1. hexagonal ZnTi (No. 187): r2SCAN cell volume per atom 16.0 Å³/atom
2. InGa5Se6 (Cm): LDA cell volume per atom 24.3 Å³/atom
3. orthorhombic Mg2ScTi3C2Sn2 (No. 69): HSE06 cell volume per atom 16.0 Å³/atom
4. cubic Li2CuSb (No. 216): LDA cell volume per atom 14.7 Å³/atom
5. cubic Ni2SnO4 (No. 227): r2SCAN (remark: not the ground state) cell volume per atom 11.1 Å³/atom
6. monoclinic Cs4AuCuAs2 (No. 12): PBEsol cell volume per atom 33.9 Å³/atom
7. trigonal Pt2Zn2Si (No. 164): r2SCAN cell volume per atom 15.6 Å³/atom
8. La2Pd2O3N (Fmmm): r2SCAN cell volume per atom 14.3 Å³/atom
9. CaIr2Al3 (P4/mmm): PBEsol cell volume per atom 16.2 Å³/atom
10. tetragonal Ti6Fe4ZnIn (No. 139): HSE06 cell volume per atom 14.1 Å³/atom
11. rhombohedral Sb2S2Se (No. 166), under biaxial strain of -2.25% in the (0001) plane: PET-MAD-S 1.6+D3(BJ) (machine-learned potential) cell volume per atom 24.5 Å³/atom
12. Li2CdIn (F-43m): HSE12 cell volume per atom 19.1 Å³/atom
13. MgPt2Zn3 (P6/mmm): PBEsol cell volume per atom 15.9 Å³/atom
14. ZrAgPdAl (F-43m): r²SCAN+SOC cell volume per atom 17.2 Å³/atom
15. tetragonal Ag3ZnIn2 (No. 123): LDA cell volume per atom 17.8 Å³/atom
16. tetragonal MoV2 (No. 141): PBEsol cell volume per atom 13.9 Å³/atom
17. B8 BeSe: LDA cell volume per atom 14.1 Å³/atom
18. rhombohedral Mn3HgS2Se2 (No. 160): PBEsol (remark: not the ground state) cell volume per atom 23.8 Å³/atom
19. tetragonal Hf2RhAu (No. 123): r²SCAN+SOC cell volume per atom 18.2 Å³/atom
20. hexagonal YOs (No. 194): PBEsol cell volume per atom 22.9 Å³/atom
21. trigonal ordered Mg0.25Hg0.25Zn0.5S (No. 156): r2SCAN cell volume per atom 21.9 Å³/atom
22. rhombohedral CaHgAsCl (No. 166): rVV10 cell volume per atom 25.6 Å³/atom
23. Zn2Hf2BiSb (Imma): r²SCAN+D3(BJ) cell volume per atom 21.2 Å³/atom
24. Cd2SiS4 (I-42m), +2% uniaxial strain along [100]: PET-OMat-S (machine-learned potential) cell volume per atom 25.7 Å³/atom
25. tetragonal BeH2 (No. 122), -3.6% strain applied along the [100] axis: PBEsol cell volume per atom 7.3 Å³/atom; vs measured: unstrained BeH2 (Ibam): volume = 8.09 Å³/atom (diffraction)
26. trigonal Cr2WNi9 (No. 164): r2SCAN cell volume per atom 11.3 Å³/atom
27. Sr2SnO4 (P21/m), at 4 GPa: rigid-ion Morse (force field) cell volume per atom 16.9 Å³/atom
28. tetragonal LiCaBN2 (No. 119): PBEsol cell volume per atom 15.9 Å³/atom
29. Hf4RhZn (P4/mmm): PBEsol cell volume per atom 18.6 Å³/atom
30. tetragonal CuZr2As3 (No. 115): N12 cell volume per atom 17.5 Å³/atom
31. hexagonal CaCdAsH (No. 186), +1% strain applied along the [11-20] axis: HSE06 cell volume per atom 20.5 Å³/atom
32. orthorhombic Ti2TaAl5 (No. 47): r2SCAN cell volume per atom 15.9 Å³/atom